DFT results

[PET-OMat-S (machine-learned potential)] trigonal B3AlIn2N6 (P31m): formation energy = -0.2 eV per atom
[PBEsol] LiAgS2 (Pnnm): longest distance from Ag to its first shell of neighbours = 2.389 Å
[PBEsol+D3(BJ)-ATM] hexagonal GeSiC2 (P-6m2), [0001] axis strained by +1%, remaining dimensions unchanged (remark: without LO-TO splitting): highest zone-center phonon frequency = 937 cm⁻¹
[PBE] trigonal CdSiCS (P3m1), [0001] axis strained by -1.5%, remaining dimensions unchanged: lowest optical phonon at the zone centre (negative if imaginary) = 78.27 cm⁻¹
[rev-vdW-DF2] monoclinic HfPtSe4 (C2/m): volume = 23 Å³ per atom
[PW91] cubic Al4Sb3P (P-43m), under biaxial strain of -2% in the (001) plane: computed band gap = 0.8 eV
[PBEsol] tetragonal WNbCN (P4/mmm): density of states within about 0.2 eV of the Fermi level = 0.553 states/eV per atom
[CHGNet 0.3.0 (machine-learned potential)] cubic Rh (metallic rhodium) (Fm-3m): shear modulus (Hill average) = 55.98 GPa, Young's modulus (Hill average) = 155.2 GPa, elastic constant C11 = 273.2 GPa, elastic constant C12 = 203.8 GPa, elastic constant C44 = 77.12 GPa, Poisson's ratio (Hill average) = 0.386 [expt.: shear modulus 154.2 GPa, Young's modulus 386 GPa (fcc), C11 413 GPa (fcc, 300 K), C12 194 GPa (single crystal), C44 184 GPa (fcc, 300 K), Poisson's ratio 0.27]
[PBEsol] L10 NiFe (P4/mmm): Drude plasma energy (along c) = 6.381 eV, resistivity times mean free path, ρλ (mean over directions) = 6.960 10⁻¹⁶ Ω m², resistivity times mean free path, ρλ (in the basal plane) = 6.634 10⁻¹⁶ Ω m², resistivity times mean free path, ρλ (along c) = 7.721 10⁻¹⁶ Ω m²
[LDA] hexagonal tungsten mononitride (P-6m2), [1-100] axis strained uniaxially by +1.6% (remark: without LO-TO splitting): highest zone-center phonon frequency = 502 cm⁻¹
[PBE+D3(BJ)] tetragonal HfSe2 (hafnium diselenide) (P42/nmc): volume = 23 Å³ per atom
[PET-OMat-S (machine-learned potential)] monoclinic Mo2Pt4NiSi5 (Pm): bulk modulus = 181 GPa
[revPBE] CsCl-type CuZr, +3% biaxial strain in (111), no Poisson relaxation: net magnetic moment = 0.2 μB per atom
[PBEsol] hexagonal In2GaAlO6 (P-6m2) (remark: doubtful): hole mass (harmonic mean over directions) = 1.780 m_e
[r2SCAN] hexagonal sodium antimonide, under 1.5 GPa: change in volume = -5.944 %
[GFN1-xTB (tight binding)] trigonal GeSi2 (P3m1), [0001] axis strained uniaxially by +2%: hole mass (harmonic mean over directions) = 0.249 m_e, energy relative to the unstrained cell = 3.566 meV/atom, uniaxial stress, positive in tension = 2.496 GPa
[PBE] monoclinic HgBi2 (P21/c), with the lattice vectors of RhBi2: density of states within about 0.4 eV of the Fermi level = 0.482 states/eV per atom
[LDA+SOC] tetragonal NaSb (P4/mmm) (remark: doubtful): density of states within about 0.2 eV of the Fermi level = 0.317 states/eV per atom
[PBE] MnP-type nickel germanide, [100] axis strained uniaxially by -2.25%: longest distance from Ge to its first shell of neighbours = 2.523 Å, mean transverse strain = 0.886 %
[PBEsol] tetragonal Ba2TiPbO6 (P4/mmm): mean electron effective mass = 0.30 electron masses
[PBE] hexagonal Sr2TlAsI2 (P-6m2), under biaxial strain of +1.5% in the (0001) plane: energy relative to the unstrained cell = 2.380 meV/atom, mean in-plane stress, positive in tension = 0.685 GPa
[MACE-MPA-0 (machine-learned potential)] tetragonal PdCo4 (I4/mmm) (remark: without LO-TO splitting): highest zone-center phonon frequency = 217 cm⁻¹
[rev-vdW-DF2] trigonal WNb2C3 (P-3m1), under 10 GPa: density of states within about 0.2 eV of the Fermi level = 0.400 states/eV per atom
[LDA] HfSnSe2Te2, sheet (remark: doubtful): work function = 5.7 eV
[SevenNet-l3i5 (machine-learned potential)] monoclinic PtPd2IrSi4 (Pm): lowest optical phonon at the zone centre (negative if imaginary) = 32.46 cm⁻¹
[LDA] hcp tantalum metal (P63/mmc) (remark: doubtful): mean Fermi velocity = 4.873 10⁵ m/s
[PBEsol] tetragonal Al2S2Te (I41md): volume = 25 Å³ per atom
[HSE03] rhombohedral Rb2TeCl3Br3 (R3m), with the lattice vectors of K2TeCl3Br3: computed band gap = 2.7 eV
[BLYP] orthorhombic Mo2GeSi3 (Amm2) (remark: doubtful): density of states within about 0.2 eV of the Fermi level = 0.119 states/eV per atom
[MACE-MPA-0 (machine-learned potential)] tetragonal MgO (magnesia) (P42/mnm): volume = 13 Å³ per atom [expt.: MgO (Fm-3m): volume 9.33 Å³/atom (298 K, diffraction)]
[LDA] monoclinic Rb2Cr2O7 (rubidium dichromate) (C2/c), [010] axis strained uniaxially by -3% (remark: doubtful): mean electron effective mass = 7.67 electron masses
[PBE] tetragonal NbW (I41/amd), under biaxial strain of -2% in the (110) plane: strain normal to the (110) plane = 2.295 %